Within r²SCAN, BaTeF6 (space group Fdd2) is found to have a V/N of 15.9 Å^3/atom. In experiments on it, the volume is 16.11 Å³/atom (diffraction).